formula; symmetry; case; experiment; functional; remark; result
tetragonal Cu2ZnGeTe4; I-42m; -; -; WC; -; min. optical phonon freq. at Γ (imag. as negative) 46.53 cm^-1
hexagonal TiWPt6; P-6m2; -; -; HSE06; -; density of states within about 0.2 eV of the Fermi energy 0.296 states/eV per atom
KYSeS; C2/m; -; -; r2SCAN; -; "average bond length from S to its 3 closest atoms 2.781 Å; average bond length from Se to its 3 closest atoms 2.874 Å"
orthorhombic CrIr2; Fmmm; -; -; HSE06; -; "density of states within about 0.4 eV of the Fermi energy 0.646 states/eV per atom; highest Gamma-point phonon wavenumber of the calculated cell 293.4 cm^-1"
rhombohedral Mo2SnN; R3m; -; -; PBEsol; without LO-TO splitting; top zone-centre optical mode 464 cm^-1
monoclinic Ag2ZnGeS3Te; Cm; -; -; PBEsol; -; min. optical phonon freq. at Γ (imag. as negative) 42.93 cm^-1
tetragonal Sc2GaAlN4; P4/mmm; -; -; PBEsol; -; calculated minimum direct band gap 0.708 eV
orthorhombic TiAlAg2; Cmcm; -; -; HSE06; -; calculated electronic band gap 0.0 eV
monoclinic RbAgO2; C2/c; -; -; r2SCAN; -; static k value 6
tetragonal TiSiO4; I-4m2; -; -; r2SCAN; -; formation energy -3.1 eV/atom
trigonal BaCaOsO6; P3; -; -; sX-LDA; -; calculated electronic band gap 1.5 eV
tetragonal YNiHgSn2; I-4m2; -; -; SCAN; -; density of states within about 0.2 eV of the Fermi energy 0.258 states/eV per atom
rhombohedral Pb4SSe3; R-3m; -; -; r2SCAN50+SOC; -; calculated minimum direct band gap 1.779 eV
hexagonal Hf4AgGaN2; P-6m2; -; -; PET-MAD-S 1.6 (machine-learned potential); without LO-TO splitting; top zone-centre optical mode 525 cm^-1
tetragonal Li2TlGaTe4; I-4; -; -; r2SCAN; -; mean atomic volume 32 Å³/atom
orthorhombic SrSn3Se4; Cmmm; -; -; HSE06; -; mean atomic volume 29 Å³/atom
K2SeO3; P-3m1; -; -; r2SCAN+D3(BJ); -; "direction-averaged hole mass m_h (harmonic mean) 3.441 m0; highest Gamma-point phonon wavenumber of the calculated cell 839.6 cm^-1"
Mg2Cd5STe6; R3m; -1.2% biaxial strain in the (0001) plane; -; r2SCAN+SOC; -; calculated minimum direct band gap 0.612 eV
rhombohedral MgCu2S2; R-3m; -; -; PBEsol; -; formation energy -0.6 eV/atom
orthorhombic BiVO4; Pbcn; -; -; r2SCAN+D3(BJ); -; calculated electronic band gap 2.7 eV
monoclinic Na2SnZrSe4; P2/m; -; -; r2SCAN; -; "a-axis length 7.189 Å; length of lattice vector b 4.031 Å; unit cell dimension c 7.244 Å; volumetric mass density 4.762 g/cm^3; nearest-neighbor distance averaged over all atoms 2.818 Å; conventional unit-cell parameter β 108.3 deg"
CaMo2O5; P21/m; -1.5% biaxial strain in the (100) plane; -; r2SCAN; -; mean atomic volume 13 Å³/atom
tetragonal Sc3AlN4; I4/mmm; +1% equibiaxial strain in (001); -; vdW-DF-cx; -; mean atomic volume 11 Å³/atom
tetragonal In3AlP4; P-4m2; -; In3AlP4 (alloy, P63mc): band gap = 2.05 eV (nanostructure, 300 K, cathodoluminescence); r2SCAN; -; calculated minimum direct band gap 1.562 eV
laitakarite (Bi4Se3); R-3m; -3% uniaxial strain along [1-100]; -; PBE0; -; calculated electronic band gap 0.3 eV
α-As2Se3; -; -2% strain applied along the [001] axis; unstrained As2Se3 (P21/c): volume = 25.93 Å³/atom (diffraction); MACE-MPA-0+D3(BJ) (machine-learned potential); doubtful: it relaxed to a cell whose proportions differ from the given one's by over 8%; mean atomic volume 26 Å³/atom
tetragonal HfZr2Ru3; P4/mmm; -4.5% [001] uniaxial strain, lateral dimensions fixed; -; r2SCAN+rVV10; -; density of states within about 0.2 eV of the Fermi energy 0.268 states/eV per atom
cubic Ti3TaN; Pm-3m; -; -; N12; -; formation energy -0.7 eV/atom
monoclinic Cd4S3Se; Cm; -; -; r2SCAN; -; average bond length from Cd to its 4 closest atoms 2.574 Å
K2MgCdSb2; P-4m2; -; -; PBEsol; doubtful; direction-averaged hole mass m_h (harmonic mean) 0.210 m0
orthorhombic TiRh5; Cmmm; -; -; HISS; -; mean atomic volume 14 Å³/atom
monoclinic Ca3MgC6; Pm; -; -; PBEsol; -; mean atomic volume 15 Å³/atom